B1 CdO, -2% biaxial strain in the (001) plane by vdW-DF3-opt2 → volume per atom 13.0 Å3/atom [expt.: unstrained CdO (Fm-3m): volume 12.95 Å³/atom (diffraction)]
NiRhAl2 in Fm-3m by GAM → volume per atom 12.9 Å3/atom
Sr2CdPBi in P4/mmm by PBEsol → volume per atom 32.3 Å3/atom
YUO4 in P4/mmm, +0.8% biaxial strain in the (001) plane by PBEsol → volume per atom 12.5 Å3/atom
MgSO in Imm2 by PBEsol → volume per atom 14.4 Å3/atom
BaMnS2O8 in R-3 by r2SCAN → volume per atom 13.0 Å3/atom
Na2MgH4 in I4/mmm by HSE06 → volume per atom 12.3 Å3/atom
CsFeF6 in R-3 by r2SCAN → volume per atom 16.4 Å3/atom
BaCa3S4 in Cmmm, Cmmm order by HSE06 → volume per atom 25.6 Å3/atom
WOBr4 in I4, -0.75% biaxial strain in the (001) plane by r2SCAN+rVV10 → volume per atom 25.9 Å3/atom
In5Al2N3P4 in R3m by r2SCAN → volume per atom 19.6 Å3/atom
GdNi4Ga2Al in R-3m by SevenNet-0 (machine-learned potential) → volume per atom 14.6 Å3/atom
HfPd4In3 in R-3m by PET-OMAD-S (machine-learned potential) → volume per atom 17.2 Å3/atom
Nb2S5 in Pmma by MACE-MPA-0 (machine-learned potential) → volume per atom 22.8 Å3/atom
Ga3Al3N4P2 in P3m1, -1.5% uniaxial strain along [11-20] by PBEsol → volume per atom 13.4 Å3/atom
Sc2CoCGe in C2/m by r2SCAN → volume per atom 14.1 Å3/atom
WAg in Pm-3m, at 6 GPa by PBEsol → volume per atom 15.6 Å3/atom
monoclinic benzene (C6H6) by rVV10 → volume per atom 9.1 Å3/atom [expt.: volume 8.31 Å³/atom (120 K, diffraction)]
AgH4C2N3Se2 in P21/c by rVV10 → volume per atom 13.8 Å3/atom
Ta4IrCu3 in Pmmm, +0.75% uniaxial strain along [010] by HSE06 → volume per atom 15.2 Å3/atom
ordered Ga0.625Al0.375As in R3m by r2SCAN → volume per atom 22.8 Å3/atom
CdHgSSe in Ima2 by Stillinger-Weber (force field) → volume per atom 26.4 Å3/atom
PbTi2NbO6 in Fm-3m, at 8 GPa by PBEsol (remark: doubtful) → volume per atom 11.2 Å3/atom
ZrRuSi in P4/nmm by GAM (remark: doubtful: it relaxed to a cell whose proportions differ from the given one's by over 8%) → volume per atom 16.1 Å3/atom [expt.: ZrRuSi (P-62m): volume 15.78 Å³/atom (diffraction)]
Tl2SnF6 in Fm-3m by PBEsol → volume per atom 17.9 Å3/atom
CoPtSi in P4/nmm by PBEsol → volume per atom 12.5 Å3/atom
A15 Nb3Sn in Pm-3n, +0.8% uniaxial strain along [001] by MACE-MPA-0 (machine-learned potential) → volume per atom 19.1 Å3/atom [expt.: unstrained Nb3Sn (Pm-3n): volume 18.42 Å³/atom (diffraction)]
SrPtCl6 in R-3m by PET-OMat-S+D3(BJ) (machine-learned potential) → volume per atom 25.8 Å3/atom
GaAl4AsSb4 in R3m by PBEsol → volume per atom 28.0 Å3/atom
Co2NiAl3 in P4/mmm by PBEsol → volume per atom 11.4 Å3/atom
Cr2N in P42/mnm by PET-OMat-S (machine-learned potential) → volume per atom 9.8 Å3/atom [expt.: Cr2N (P-31m): volume 9.97 Å³/atom (diffraction)]
SiTe in Cmc21, -0.75% uniaxial strain along [001] by r2SCAN+rVV10 → volume per atom 28.6 Å3/atom